PBEsol gives cesium hexabromoselenate(IV) (Cs$_{2}$SeBr$_{6}$) (Fm$\bar{3}$m, No. 225) ((001) in-plane biaxial strain of +0.5%) (remark: without LO-TO splitting) a highest phonon wavenumber at q = 0 (without LO–TO splitting) of 217 1/cm. SevenNet-l3i5 (machine-learned potential) gives Al$_{2}$GaInP$_{4}$ (R3m, No. 160) (remark: without LO-TO splitting) a highest phonon wavenumber at q = 0 (without LO–TO splitting) of 417 1/cm. r2SCAN predicts that HfO2 (P42/nmc) (at 8 GPa) (remark: without LO-TO splitting) has a highest phonon wavenumber at q = 0 (without LO–TO splitting) of 697 1/cm. Measurements on HfO2 (P21/c) at ambient pressure find a highest zone-centre phonon of 773 cm⁻¹ (Raman scattering). SevenNet-0 (machine-learned potential) gives MoN$_{2}$Ti (Pmm2, No. 25) (remark: without LO-TO splitting) a highest phonon wavenumber at q = 0 (without LO–TO splitting) of 523 1/cm. MACE-MPA-0 (machine-learned potential) predicts that NbO$_{4}$Si (I4$_{1}$md, No. 109) (remark: without LO-TO splitting) has a highest phonon wavenumber at q = 0 (without LO–TO splitting) of 779 1/cm. PET-MAD-S 1.6 (machine-learned potential) gives ordered Sn$_{0.4375}$Ge$_{0.1875}$Si$_{0.375}$ (Pm, No. 6) (remark: without LO-TO splitting) a highest phonon wavenumber at q = 0 (without LO–TO splitting) of 443 1/cm. CHGNet 0.3.0 (machine-learned potential) gives CuCo2S4 (Fd-3m) (remark: without LO-TO splitting) a highest phonon wavenumber at q = 0 (without LO–TO splitting) of 290 1/cm. PET-OMAD-S (machine-learned potential) gives SnCdSeTe (R3m) (remark: without LO-TO splitting) a highest phonon wavenumber at q = 0 (without LO–TO splitting) of 127 1/cm. MACE-MPA-0 (machine-learned potential) gives ordered AlP$_{0.5}$Sb$_{0.5}$ (P$\bar{4}$m2, No. 115) (remark: without LO-TO splitting) a highest phonon wavenumber at q = 0 (without LO–TO splitting) of 360 1/cm. PBE predicts that CTa2 (P-3m1) (on the lattice of CV2) (remark: without LO-TO splitting) has a highest phonon wavenumber at q = 0 (without LO–TO splitting) of 849 1/cm. PBE gives InAl3P2As2 (Pmm2) (on the lattice of GaAl3P2As2) (remark: without LO-TO splitting) a highest phonon wavenumber at q = 0 (without LO–TO splitting) of 441 1/cm. rigid-ion Morse (force field) predicts that O$_{6}$SiSnZn$_{2}$ (R3, No. 146) (remark: without LO-TO splitting) has a highest phonon wavenumber at q = 0 (without LO–TO splitting) of 860 1/cm. PBE predicts that HfLi$_{2}$O$_{6}$W (C2, No. 5) (remark: without LO-TO splitting) has a highest phonon wavenumber at q = 0 (without LO–TO splitting) of 764 1/cm. PET-OMAD-S (machine-learned potential) gives ordered Si$_{0.25}$Ge$_{1.75}$Mo (Pm, No. 6) (remark: without LO-TO splitting) a highest phonon wavenumber at q = 0 (without LO–TO splitting) of 337 1/cm. GFN1-xTB (tight binding) gives B3 aluminum monophosphide (remark: without LO-TO splitting) a highest phonon wavenumber at q = 0 (without LO–TO splitting) of 369 1/cm. Measurements on it find a zone-centre TO phonon of 54.6 meV (300 K). PBE predicts that yttrium(III) nitride (YN) (Fm$\bar{3}$m, No. 225) (lattice parameters set to InN values) (remark: without LO-TO splitting) has a highest phonon wavenumber at q = 0 (without LO–TO splitting) of 262 1/cm. PET-OMAD-S (machine-learned potential) gives AuCd$_{4}$Li$_{2}$Pt (R3m, No. 160) (remark: without LO-TO splitting) a highest phonon wavenumber at q = 0 (without LO–TO splitting) of 341 1/cm. PET-MAD-S 1.6 (machine-learned potential) predicts that Ga3In2Sb5 (Imm2) (remark: without LO-TO splitting) has a highest phonon wavenumber at q = 0 (without LO–TO splitting) of 211 1/cm. PET-OMat-S (machine-learned potential) gives ordered InP$_{0.5}$Sb$_{0.5}$ (R$\bar{3}$m, No. 166) (remark: without LO-TO splitting) a highest phonon wavenumber at q = 0 (without LO–TO splitting) of 171 1/cm. PBE gives CuO (P42/mmc) (-2% uniaxial strain along [110]) (remark: without LO-TO splitting) a highest phonon wavenumber at q = 0 (without LO–TO splitting) of 516 1/cm. As measured, unstrained CuO (monoclinic (tenorite), C2/c) has a highest zone-centre phonon of 625 cm⁻¹ (powder, 300 K, Raman spectroscopy). MACE-MPA-0 (machine-learned potential) gives O$_{6}$Pb$_{2}$TiZr (Fm$\bar{3}$m, No. 225) (remark: without LO-TO splitting) a highest phonon wavenumber at q = 0 (without LO–TO splitting) of 780 1/cm. SevenNet-0 (machine-learned potential) gives GeIn$_{2}$O$_{7}$Si (Cm, No. 8) (remark: without LO-TO splitting) a highest phonon wavenumber at q = 0 (without LO–TO splitting) of 1033 1/cm. PBEsol predicts that beta-Si3N4 (P63/m) (at 20 GPa) (remark: without LO-TO splitting) has a highest phonon wavenumber at q = 0 (without LO–TO splitting) of 1128 1/cm. In the lab, Si3N4 (beta, P63/m) at ambient pressure shows a highest zone-centre phonon of 1045 cm⁻¹ (ceramic, 300 K, micro-Raman). LDA predicts that a two-dimensional crystal of GeS$_{4}$Sb$_{2}$ (remark: without LO-TO splitting) has a highest phonon wavenumber at q = 0 (without LO–TO splitting) of 296 1/cm.